DFT-r2SCAN gives KSrCO₃F (P6̄m2) (-0.75% uniaxial strain along [0001]) (remark: without LO-TO splitting) a highest phonon wavenumber at q = 0 (without LO–TO splitting) of 1441 1/cm.

DFT-PBE gives ordered Cd₀.₅Hg₀.₅S (P3m1) (remark: without LO-TO splitting) a highest phonon wavenumber at q = 0 (without LO–TO splitting) of 296 1/cm.

DFT-PBE gives MgLi₂SiS₄ (Pmn2₁) (remark: without LO-TO splitting) a highest phonon wavenumber at q = 0 (without LO–TO splitting) of 520 1/cm.

MACE-MPA-0 (machine-learned potential) gives TlBi2 (P6/mmm) (remark: without LO-TO splitting) a highest phonon wavenumber at q = 0 (without LO–TO splitting) of 68 1/cm.

vdW-DF predicts that ordered Hf₀.₅Zr₀.₅O₂ (P4̄m2) (at 9 GPa) (remark: without LO-TO splitting) has a highest phonon wavenumber at q = 0 (without LO–TO splitting) of 661 1/cm.

MACE-MPA-0 (machine-learned potential) gives NiSi2 (Fm-3m) (+1.2% biaxial strain in the (001) plane) (remark: without LO-TO splitting) a highest phonon wavenumber at q = 0 (without LO–TO splitting) of 279 1/cm.

PET-OMat-S (machine-learned potential) predicts that FeCoPtNi (Pmmm) (remark: without LO-TO splitting) has a highest phonon wavenumber at q = 0 (without LO–TO splitting) of 239 1/cm.

MACE-MPA-0 (machine-learned potential) gives La2FeAlO6 (P4/mmm) (remark: without LO-TO splitting) a highest phonon wavenumber at q = 0 (without LO–TO splitting) of 592 1/cm.

PET-OMat-S (machine-learned potential) gives ZnSiN₂ (P3m1) (+2.4% biaxial strain in the (0001) plane, other dimensions held) (remark: without LO-TO splitting) a highest phonon wavenumber at q = 0 (without LO–TO splitting) of 966 1/cm.

SevenNet-0 (machine-learned potential) predicts that Cd₃Zn₄O₇ (Imm2) (remark: without LO-TO splitting) has a highest phonon wavenumber at q = 0 (without LO–TO splitting) of 499 1/cm.

r2SCAN+rVV10 predicts that Sr₂HfGeO₆ (Fm3̄m) (remark: without LO-TO splitting) has a highest phonon wavenumber at q = 0 (without LO–TO splitting) of 861 1/cm.

PET-OMat-S (machine-learned potential) predicts that ScPd5 (F-43m) (remark: without LO-TO splitting) has a highest phonon wavenumber at q = 0 (without LO–TO splitting) of 323 1/cm.

PET-OMat-S (machine-learned potential) gives CoPt (Pm-3m) (remark: without LO-TO splitting) a highest phonon wavenumber at q = 0 (without LO–TO splitting) of 187 1/cm.

PET-MAD-S 1.6 (machine-learned potential) predicts that CaHgI₃ (R3c) (remark: without LO-TO splitting) has a highest phonon wavenumber at q = 0 (without LO–TO splitting) of 166 1/cm.

GFN1-xTB (tight binding) gives TiS₂ (P3̄m1) (-1.5% biaxial strain in the (0001) plane) (remark: doubtful: it relaxed to a cell whose proportions differ from the given one's by over 8%; without LO-TO splitting) a highest phonon wavenumber at q = 0 (without LO–TO splitting) of 317 1/cm.

DFT-PBE gives ordered Hg₀.₅Mg₀.₅Se₀.₅Te₀.₅ (Pmm2) (remark: without LO-TO splitting) a highest phonon wavenumber at q = 0 (without LO–TO splitting) of 257 1/cm.

SevenNet-0 (machine-learned potential) gives wurtzite InAs (+1% biaxial strain in the (0001) plane) (remark: without LO-TO splitting) a highest phonon wavenumber at q = 0 (without LO–TO splitting) of 186 1/cm. In experiments on InAs (P63mc), the highest zone-centre phonon is 217.2 cm⁻¹ (nanostructure, 78 K, Raman scattering).

PET-OMat-S (machine-learned potential) predicts that ScZrCo₂In (Cmmm) (remark: without LO-TO splitting) has a highest phonon wavenumber at q = 0 (without LO–TO splitting) of 221 1/cm.

MACE-MPA-0 (machine-learned potential) predicts that In2Al3BN6 (P3m1) (remark: without LO-TO splitting) has a highest phonon wavenumber at q = 0 (without LO–TO splitting) of 1013 1/cm.

DFT-PBEsol predicts that LiCa₃MgB₃N₆ (R3̄m) (+2.4% biaxial strain in the (0001) plane) (remark: without LO-TO splitting) has a highest phonon wavenumber at q = 0 (without LO–TO splitting) of 1734 1/cm.

MACE-MPA-0 (machine-learned potential) gives GaYBN₃ (P3m1) (remark: without LO-TO splitting) a highest phonon wavenumber at q = 0 (without LO–TO splitting) of 973 1/cm.

WC gives Ti2CdPb (Pmmm) (remark: without LO-TO splitting) a highest phonon wavenumber at q = 0 (without LO–TO splitting) of 230 1/cm.

PET-MAD-S 1.6+D3(BJ) (machine-learned potential) predicts that AuBiCl₄ (C2/m) (remark: without LO-TO splitting) has a highest phonon wavenumber at q = 0 (without LO–TO splitting) of 254 1/cm.

DFT-PBEsol predicts that BaSi₂ (P3̄m1) (on the lattice of CaSi2) (remark: without LO-TO splitting) has a highest phonon wavenumber at q = 0 (without LO–TO splitting) of 532 1/cm. When BaSi2 (orthorhombic, Pnma) is measured, the highest zone-centre phonon is 486 cm⁻¹ (film, Raman microscopy).